First-principles data

compound; symmetry; system; method; remark; result; measured
InAg₂ScS₄; P2/m; -; PBEsol; -; formation energy -0.8 eV per atom; -
Ga₅CoU; P4/mmm; -; HSE06; -; volume 17 Å³ per atom; volume = 17.21 Å³/atom (diffraction)
α-cristobalite germanium dioxide; -; -; WC; -; calculated smallest direct gap 3.231 eV; GeO2 (rutile, P42/mnm): band gap = 4.68 eV (10 K, optical absorption)
FeRu2; I4/mmm; -; PBEsol; -; magnetic moment 0.0 μB per atom; -
AlB2; P6/mmm; +3% uniaxial strain along [11-20], other dimensions held; HSE12s; -; "density of states within about 0.2 eV of the Fermi level 0.106 states/eV per atom; energy relative to the unstrained cell 13.99 meV/atom; uniaxial stress, positive in tension 17.45 GPa"; -
CaPb2Te3; C2/c; -; PET-MAD-S 1.6 (machine-learned potential); -; formation energy -1.0 eV per atom; -
Cu₃VO₄ (copper(I) vanadate); I-42m; -; HSE06; -; calculated smallest direct gap 1.991 eV; optical gap = 1.17 eV (roughly, at an unstated temperature, by diffuse reflectance, on a powder)
W2AlPt; Pmmm; -; r2SCAN-L; -; "density of states within about 0.2 eV of the Fermi level 0.501 states/eV per atom; mean Fermi velocity 3.454 10⁵ m/s"; -
V₃Se₄; P-1; +0.75% uniaxial deformation along [100]; PBEsol; -; magnetic moment 0.0 μB per atom; -
LuB₁₂ (lutetium dodecaboride); Fm-3m; -; r2SCAN; -; density of states within about 0.4 eV of the Fermi level 0.071 states/eV per atom; -
InPSTe₂; Imm2; under 1 GPa; HSE06; doubtful; density of states within about 0.2 eV of the Fermi level 0.244 states/eV per atom; -
AlInCaSe₄; I-4; -; GLLB-SC; -; calculated smallest direct gap 4.316 eV; -
C₂H₆Zn; P2₁/c; in the unit cell of C₂H₆Hg; HSE06+D3(BJ); -; electron effective mass 0.63 electron masses; -
Co₂SSe; I-42d; -; vdW-DF2; -; volume 18 Å³ per atom; -
SiPd₂; I4/mmm; -; HSE06; doubtful; mean Fermi velocity 10.26 10⁵ m/s; -
Sn₄S₃Se; Amm2; under 1.5 GPa; rev-vdW-DF2; -; volume 24 Å³ per atom; -
CdK₂GeSe₃S; Cmm2; -; r2SCAN; -; energy relative to the Cm order 0.369 meV/atom; -
Ni₃Co; P4/nmm; -; PBEsol; -; calculated band gap 0.0 eV; -
Ag3Pd3Sn2; R3m; -; PBEsol; -; volume 17 Å³ per atom; -
CuLiS; Cmcm; -; r2SCAN; -; calculated smallest direct gap 1.400 eV; -
Ni3Al5; C2/m; -; WC; -; density of states within about 0.2 eV of the Fermi level 0.326 states/eV per atom; -
CrCaBr₆; R-3; -; r2SCAN; -; volume 29 Å³ per atom; -
ZnMg₃Ba₄; P4/mmm; under biaxial strain of -1.2% in the (001) plane; LDA; -; volume 35 Å³ per atom; -
Ti₂WZr₂C₅; R-3m; under 4 GPa; r2SCAN; -; volume 11 Å³ per atom; -
Pb₅S₃Se₂; Immm; -; HSE06; -; calculated smallest direct gap 0.681 eV; -
Mn4Co3Ni; Amm2; -; r2SCAN; doubtful: a missing or small moment may come from starting with too little spin, or none; volume 10 Å³ per atom; -
BiSr₂PO₆; Cmc2₁; -; MACE-MPA-0 (machine-learned potential); -; "shear modulus (Hill average) 23.44 GPa; Young's modulus (Hill average) 60.90 GPa; Poisson's ratio (Hill average) 0.299; longitudinal speed of sound in a polycrystal 3.997 km/s; transverse speed of sound in a polycrystal 2.140 km/s; elastic Debye temperature 279.0 K"; -
Sb4S3Se3; -; sheet, +2% biaxial strain in its plane; r2SCAN; -; calculated smallest direct gap 1.422 eV; -
InFe₄Ti; F-43m; under biaxial strain of +0.8% in the (111) plane; LDA; doubtful; magnetic moment 0.9 μB per atom; -
Ni₃Mn₂CoW₆; P4mm; -; PET-OMat-S (machine-learned potential); without LO-TO splitting; highest zone-center phonon 268 cm⁻¹; -
GaAl₄Sb₅; I-4; -; DD-r2SCANH; -; calculated band gap 1.7 eV; Al0.8Ga0.2Sb (alloy, F-43m): band gap = 1.49 eV (300 K, cast ingot, p-type 8.6e17 to 2.8e18 cm-3, optical)
In₂CdSiO₆; R3; R3 configuration, 65% heteroatomic pairs; RPA@r2SCAN; -; energy relative to the R-3 order -28.60 meV/atom; -